We ran r2SCAN on monoclinic YCd4O(BO3)3 (Cm) and found that its r2SCAN gap without the coupling is 2.66 eV. We ran r2SCAN on rhombohedral rubidium lead zinc chloride (Rb2PbZnCl6) (R-3) and found that its r2SCAN gap without the coupling is 3.23 eV. When cubic intermetallic LaNiBi (F-43m) is calculated with r2SCAN, the r2SCAN gap without the coupling is 0.50 eV. When orthorhombic Hf3O3N2 (Cmcm) is calculated with r2SCAN, the r2SCAN gap without the coupling is 3.73 eV. When orthorhombic Ga2Al2As2O9 (Pbam) is calculated with r2SCAN, the r2SCAN gap without the coupling is 4.09 eV. When LiZnN (F-43m) is calculated with r2SCAN, the r2SCAN gap without the coupling is 1.05 eV. In the lab, it shows a band gap of 1.98 eV (photoacoustic spectroscopy). When alpha-quartz germanium dioxide is calculated with r2SCAN, the r2SCAN gap without the coupling is 4.22 eV. In experiments on GeO2 (P3121), the band gap is 6.6 eV (hexagonal, quartz type). When triclinic C12H14FeN2O2S2 (P-1) is calculated with r2SCAN, the r2SCAN gap without the coupling is 2.09 eV. We ran r2SCAN on V3O7(OH) (P21/m) and found that its r2SCAN gap without the coupling is 2.24 eV. When TlMgBr2Cl (P4/mmm) is calculated with r2SCAN, the r2SCAN gap without the coupling is 3.82 eV. We ran r2SCAN on monoclinic sodium bismuth magnesium sulfide (NaBiMgS3) (P21/m) and found that its r2SCAN gap without the coupling is 2.10 eV. We ran r2SCAN on C5H10N2O5 (C2/c) and found that its r2SCAN gap without the coupling is 5.36 eV. When tetragonal Ca3Al2O6 (tricalcium aluminate) (I4/mmm) is calculated with r2SCAN, the r2SCAN gap without the coupling is 3.21 eV. When orthorhombic K4ICl3 (Cmmm) is calculated with r2SCAN, the r2SCAN gap without the coupling is 4.76 eV. When monoclinic CH8BeF4LiNO (P21/c) is calculated with r2SCAN, the r2SCAN gap without the coupling is 6.71 eV. When triclinic C17H18FeO (P1) is calculated with r2SCAN, the r2SCAN gap without the coupling is 1.91 eV. We ran r2SCAN on monoclinic C16H9ClF3N3O2 (Pc) and found that its r2SCAN gap without the coupling is 3.22 eV. We ran r2SCAN on monoclinic BaCO3 (P21/m) and found that its r2SCAN gap without the coupling is 5.02 eV. We ran r2SCAN on monoclinic SiP2O7 (silicon pyrophosphate) (P21/c) and found that its r2SCAN gap without the coupling is 6.30 eV. We ran r2SCAN on triclinic Ag2Te4O11 (P-1) and found that its r2SCAN gap without the coupling is 1.86 eV. When triclinic C22H22N2O6 (P-1) is calculated with r2SCAN, the r2SCAN gap without the coupling is 3.98 eV. When orthorhombic Tl2PO3 (Pbca) is calculated with r2SCAN, the r2SCAN gap without the coupling is 2.93 eV. When Sr2H3Cl (P-3m1) is calculated with r2SCAN, the r2SCAN gap without the coupling is 2.53 eV. When C9H11BrN2O3 (P-1) is calculated with r2SCAN, the r2SCAN gap without the coupling is 3.48 eV. When trigonal K2SO3 (potassium sulfite) (P-3m1) is calculated with r2SCAN, the r2SCAN gap without the coupling is 5.36 eV. When triclinic C16H26Co2O4P2 (P-1) is calculated with r2SCAN, the r2SCAN gap without the coupling is 2.99 eV. We ran r2SCAN on tetragonal potassium thallium zinc fluoride (KTlZnF4) (I4mm) and found that its r2SCAN gap without the coupling is 4.44 eV. We ran r2SCAN on orthorhombic Al5Sb3Po3 (Pmm2) and found that its r2SCAN gap without the coupling is 0.56 eV. We ran r2SCAN on monoclinic NaGeTaO5 (C2/c) and found that its r2SCAN gap without the coupling is 4.06 eV. We ran r2SCAN on rhombohedral rubidium sodium cadmium bromide (Rb3Na3CdBr8) (R-3m) and found that its r2SCAN gap without the coupling is 3.95 eV. We ran r2SCAN on monoclinic TlRh(SO4)2 (C2/m) and found that its r2SCAN gap without the coupling is 1.75 eV. When monoclinic potassium calcium cadmium sulfide (K2CaCd2S4) (C2/m) is calculated with r2SCAN, the r2SCAN gap without the coupling is 2.16 eV.